MgCdO2 (No. 166) was studied in PET-OMAD-S (machine-learned potential), where its c44 equals 57.35 GPa, its Poisson's ratio νH in the Hill approximation equals 0.288, its polycrystalline longitudinal sound velocity equals 6.174 km s⁻¹, its polycrystalline transverse sound velocity equals 3.368 km s⁻¹ and its Debye temperature from elastic constants equals 500.4 K.
Within PET-MAD-S 1.6 (machine-learned potential), Ba2AuCu2 (No. 166) is found to have a c44 of 2.79 GPa, a Poisson's ratio νH in the Hill approximation of 0.355, a polycrystalline longitudinal sound velocity of 2.281 km s⁻¹, a polycrystalline transverse sound velocity of 1.080 km s⁻¹ and a Debye temperature from elastic constants of 112.4 K.
Within PET-OMAD-S (machine-learned potential), alpha-quartz SiO2 (No. 154) is found to have a c44 of 53.76 GPa, a Poisson's ratio νH in the Hill approximation of 0.071, a polycrystalline longitudinal sound velocity of 5.857 km s⁻¹, a polycrystalline transverse sound velocity of 3.980 km s⁻¹ and a Debye temperature from elastic constants of 551.1 K. In the lab, SiO2 (P3221) shows a C44 of 58.2 GPa (quartz, trigonal, single crystal, 298 K), a Poisson's ratio of 0.08 (quartz, isotropic mean value for mineral), a longitudinal speed of sound of 5900 m/s, or 5.9 km/s (quartz), a transverse speed of sound of 4.09 km/s (295 K, Voigt-Reuss-Hill average of measured elastic constants) and a Debye temperature of 563 K (from elastic constants, acoustic-resonance spectroscopy).
Within PET-OMat-S (machine-learned potential), Sc3AsS2 (No. 164) is found to have a c44 of 71.72 GPa, a Poisson's ratio νH in the Hill approximation of 0.262, a polycrystalline longitudinal sound velocity of 6.376 km s⁻¹, a polycrystalline transverse sound velocity of 3.622 km s⁻¹ and a Debye temperature from elastic constants of 451.4 K.
Cs2Ag2SeTe (No. 187) was studied in MACE-MPA-0 (machine-learned potential), where its c44 equals 9.64 GPa, its Poisson's ratio νH in the Hill approximation equals 0.254, its polycrystalline longitudinal sound velocity equals 2.698 km s⁻¹, its polycrystalline transverse sound velocity equals 1.548 km s⁻¹ and its Debye temperature from elastic constants equals 154.3 K.
Within MACE-MPA-0 (machine-learned potential), Cu2NiPt (P4/mmm) is found to have a c44 of 95.72 GPa, a Poisson's ratio νH in the Hill approximation of 0.333, a polycrystalline longitudinal sound velocity of 4.455 km s⁻¹, a polycrystalline transverse sound velocity of 2.230 km s⁻¹ and a Debye temperature from elastic constants of 319.2 K.
LaCu2Ga3 (P6/mmm) was studied in MACE-MPA-0 (machine-learned potential), where its c44 equals 49.20 GPa, its Poisson's ratio νH in the Hill approximation equals 0.273, its polycrystalline longitudinal sound velocity equals 4.351 km s⁻¹, its polycrystalline transverse sound velocity equals 2.432 km s⁻¹ and its Debye temperature from elastic constants equals 309.0 K.
Be2Zn3S2Se3 (R3m) was studied in PET-OMAD-S (machine-learned potential), where its c44 equals 31.87 GPa, its Poisson's ratio νH in the Hill approximation equals 0.288, its polycrystalline longitudinal sound velocity equals 5.161 km s⁻¹, its polycrystalline transverse sound velocity equals 2.817 km s⁻¹ and its Debye temperature from elastic constants equals 350.7 K.
Within PBEsol, PtAlSn (F-43m) is found to have a c44 of 38.66 GPa, a Poisson's ratio νH in the Hill approximation of 0.369, a polycrystalline longitudinal sound velocity of 4.232 km s⁻¹, a polycrystalline transverse sound velocity of 1.926 km s⁻¹ and a Debye temperature from elastic constants of 240.4 K.
Within WC, half-Heusler ZrRuTe is found to have a c44 of 61.78 GPa, a Poisson's ratio νH in the Hill approximation of 0.315, a polycrystalline longitudinal sound velocity of 5.306 km s⁻¹, a polycrystalline transverse sound velocity of 2.757 km s⁻¹ and a Debye temperature from elastic constants of 334.2 K.
MgTaIrZn (F-43m) was studied in HSE06, where its c44 equals 115.7 GPa, its Poisson's ratio νH in the Hill approximation equals 0.329, its polycrystalline longitudinal sound velocity equals 4.681 km s⁻¹, its polycrystalline transverse sound velocity equals 2.363 km s⁻¹ and its Debye temperature from elastic constants equals 316.3 K.
Cu2ScGaS4 (I-4) was studied in MACE-MPA-0 (machine-learned potential), where its c44 equals 26.30 GPa, its Poisson's ratio νH in the Hill approximation equals 0.369, its polycrystalline longitudinal sound velocity equals 4.988 km s⁻¹, its polycrystalline transverse sound velocity equals 2.270 km s⁻¹ and its Debye temperature from elastic constants equals 279.2 K.
Within PET-OMat-S (machine-learned potential), Cr5S4 (No. 87) (remark: not the ground state) is found to have a c44 of 102.2 GPa, a Poisson's ratio νH in the Hill approximation of 0.056, a polycrystalline longitudinal sound velocity of 5.673 km s⁻¹, a polycrystalline transverse sound velocity of 3.891 km s⁻¹ and a Debye temperature from elastic constants of 530.6 K.
Within MACE-MPA-0 (machine-learned potential), CsNa2RhCl6 (No. 148) is found to have a c44 of 5.61 GPa, a Poisson's ratio νH in the Hill approximation of 0.284, a polycrystalline longitudinal sound velocity of 3.140 km s⁻¹, a polycrystalline transverse sound velocity of 1.725 km s⁻¹ and a Debye temperature from elastic constants of 179.6 K.
Sr2AlVO6 (Fm-3m) was studied in LDA, where its c44 equals 148.8 GPa, its Poisson's ratio νH in the Hill approximation equals 0.229, its polycrystalline longitudinal sound velocity equals 8.261 km s⁻¹, its polycrystalline transverse sound velocity equals 4.901 km s⁻¹ and its Debye temperature from elastic constants equals 735.6 K.
Na2Mg2PSb (No. 99) was studied in PET-OMat-S (machine-learned potential), where its c44 equals 14.94 GPa, its Poisson's ratio νH in the Hill approximation equals 0.252, its polycrystalline longitudinal sound velocity equals 4.480 km s⁻¹, its polycrystalline transverse sound velocity equals 2.579 km s⁻¹ and its Debye temperature from elastic constants equals 292.9 K.